DFT results

Q: What does PET-MAD-S 1.6 (machine-learned potential) give for the hafnium zirconium titanium nitride HfZrTi2N4 in I-4m2, #119 (remark: without LO-TO splitting)?
A: The highest phonon wavenumber at q = 0 (without LO–TO splitting) is 546 cm⁻¹.

Q: What does PET-OMAD-S (machine-learned potential) give for NiOsAl2 in P4/mmm?
A: The VRH shear modulus G is 110.2 GPa, the E_VRH is 278.6 GPa, the max. Γ phonon freq. (computed cell) is 410.8 cm⁻¹, the polycrystalline Poisson's ratio ν (Hill average) is 0.264, the aggregate compressional wave velocity V_P is 5.880 km/s and the shear sound speed (polycrystalline) is 3.329 km/s.

Q: What does PBEsol+SOC give for NiAs-type SnCu?
A: The density of states within about 0.2 eV of the Fermi energy is 0.311 states/eV per atom and the mean carrier speed at the Fermi energy is 11.10 10⁵ m/s.

Task: estimate the PBE result for RhPtAl2 intermetallic in P4/mmm, #123.
Answer: V/N 14 Å³ per atom

Q: What does MACE-MPA-0+D3(BJ) (machine-learned potential) give for GaBNP in P3m1, #156 (biaxial ε_∥ = +1.2%, (0001) plane)?
A: The V/N is 12 Å³ per atom.

Task: estimate the PBEsol result for Ti2CuAl intermetallic in P4/mmm, #123.
Answer: lowest Γ-point phonon frequency excluding acoustic modes (imaginary reported as negative) 160.1 cm⁻¹

Q: What does MACE-MPA-0 (machine-learned potential) give for B1 barium telluride (+1.5% axial strain in the [110] direction)?
A: The V/N is 45 Å³ per atom.
Experimentally, unstrained BaTe (Fm-3m) has a volume of 42.62 Å³/atom (diffraction).

Q: What does MACE-MPA-0 (machine-learned potential) give for the titanium indium germanide Ti2InGe in P63/mmc, #194?
A: The V/N is 19 Å³ per atom.

Q: What does PBEsol give for VFe2In in Fm-3m?
A: The mass density is 9.035 g cm⁻³, the mean nearest-neighbour (NN) spacing is 2.549 Å, the unit-cell edge length a is 5.886 Å and the mean bond length between the In site and its 8 nearest neighbours is 2.549 Å.

Q: What does HSE06+D3(BJ) give for antifluorite lithium selenide in Fm-3m, #225?
A: The computed VBM–CBM gap is 3.8 eV.

Q: What does GFN1-xTB (tight binding) give for cubic BAs in F-43m (at 10 GPa)?
A: The V/N is 12 Å³ per atom.
Experimentally, BAs (F-43m) at ambient pressure has a volume of 13.63 Å³/atom (diffraction).

Q: What does rev-vdW-DF2 give for B2 titanium aluminide in Pm-3m, #221?
A: The density of states within about 0.2 eV of the Fermi energy is 1.164 states/eV per atom and the mean carrier speed at the Fermi energy is 2.680 10⁵ m/s.

Q: What does GW (G0W0 from PBE) give for zinc-blende ZnO (biaxial ε_∥ = +2%, (111) plane)?
A: The computed smallest valence-to-conduction band gap at the same k-point is 1.674 eV.
Experiment gives unstrained ZnO (zinc blende, F-43m) a band gap of 3.27 eV.

Q: What does MACE-MPA-0 (machine-learned potential) give for B2 CoGa?
A: The bulk elastic modulus is 178 GPa.

Task: estimate the optB88-vdW result for nickeline (nickel arsenide) (+0.75% axial strain in the [0001] direction).
Answer: V/N 15 Å³ per atom
In experiments on unstrained NiAs (P63/mmc), the volume is 14.07 Å³/atom (diffraction).

Q: What does PBEsol give for Lu in P63/mmc (+2% biaxial strain in the (0001) plane)?
A: The strain perpendicular to the (0001) plane is -0.917 %.

Q: What does PBE give for the titanium niobium carbide TiNb3C4 in Pm-3m, #221?
A: The density of states within about 0.4 eV of the Fermi energy is 0.335 states/eV per atom.

Task: estimate the PBEsol result for scheelite calcium tungstate.
Answer: unit-cell edge length a 5.234 Å, length of lattice vector c 11.25 Å, mass density 6.205 g cm⁻³ and mean nearest-neighbour (NN) spacing 1.904 Å
Experimentally, it has a = 5.242, c = 11.372 Å (scheelite, 298 K, X-ray diffraction) and a density of 6.1 g/cm³ (scheelite, single crystal).

Task: estimate the PBEsol result for Os2Al3 intermetallic in I4/mmm, #139.
Answer: bulk resistivity × MFP, c direction 37.16 10⁻¹⁶ Ω m²

Q: What does PBEsol give for C15 SrAl2?
A: The bulk elastic modulus is 52 GPa.

Task: estimate the WC result for Ruddlesden-Popper Sr2TiO4 in I4/mmm (-2% biaxial strain in the (001) plane).
Answer: V/N 13 Å³ per atom
When unstrained Sr2TiO4 (I4/mmm) is measured, the volume is 13.58 Å³/atom (diffraction).

Q: What does LDA give for Pt6ZnSn intermetallic in Fm-3m, #225 (remark: doubtful: it includes the strain energy of another functional's geometry)?
A: The excess enthalpy over a mechanical mixture of Pm-3m Pt3Sn and Pm-3m Pt3Zn is -2.799 meV/atom.

Q: What does PBEsol give for α-tantalum hemicarbide in P-3m1, #164?
A: The unit-cell edge length a is 3.097 Å, the length of lattice vector c is 4.923 Å, the mass density is 15.18 g cm⁻³, the mean nearest-neighbour (NN) spacing is 2.179 Å, the minimum first-shell distance around C is 2.179 Å and the maximum first-shell bond length around carbon is 2.179 Å.
When it is measured, a = 3.097, c = 4.94 Å and the density is 15 g/cm³.

Task: estimate the r2SCAN result for rock-salt magnesium selenide (+3% axial strain in the [110] direction).
Answer: average electron effective mass 0.31 m₀

Task: estimate the r2SCAN result for alpha-GeTe in R3m (+0.75% biaxial strain in the (0001) plane).
Answer: computed VBM–CBM gap 0.6 eV
As measured, unstrained GeTe (R3m) has an optical gap of 0.5 eV.

Task: estimate the MACE-MPA-0 (machine-learned potential) result for Ru2GeSi in P4/mmm, #123.
Answer: V/N 13 Å³ per atom

Task: estimate the PET-OMAD-S (machine-learned potential) result for the tin silicide Sn3Si5 in P-43m, #215.
Answer: bulk elastic modulus 64 GPa

Q: What does r2SCAN give for InBP2 in R3m, #160 (remark: doubtful: it includes the strain energy of another functional's geometry)?
A: The formation enthalpy is 0.1 eV/atom.

Task: estimate the PET-OMAD-S (machine-learned potential) result for Hf2TaC2N in P3m1.
Answer: formation enthalpy -1.2 eV/atom

Q: What does LDA give for MoRu2Al intermetallic in Fm-3m, #225?
A: The mean carrier speed at the Fermi energy is 2.404 10⁵ m/s, the VRH shear modulus G is 98.53 GPa, the E_VRH is 264.5 GPa, the C11 is 375.2 GPa, the C12 is 231.2 GPa and the C44 is 121.6 GPa.

Task: estimate the PBEsol result for rock-salt magnesium sulfide in Fm-3m, #225.
Answer: average electron effective mass 0.34 m₀

Q: What does PBE give for rock-salt lithium bromide?
A: The polycrystalline Poisson's ratio ν (Hill average) is 0.241, the aggregate compressional wave velocity V_P is 3.702 km/s, the shear sound speed (polycrystalline) is 2.163 km/s and the elastic-constant Debye temperature T_D is 259.2 K.
In experiments on it, the Poisson's ratio is 0.255 (NaCl structure, polycrystal, 298 K, Voigt-Reuss-Hill average of single-crystal constants, from single-crystal elastic constants), the longitudinal speed of sound is 3.62 km/s (at 298 K), the transverse speed of sound is 2.072 km/s (NaCl structure, polycrystal, derived from elastic constants and density, VRH average) and the Debye temperature is 247.8 K (rock salt, 300 K, from elastic constants, Hill average of room-temperature elastic constants).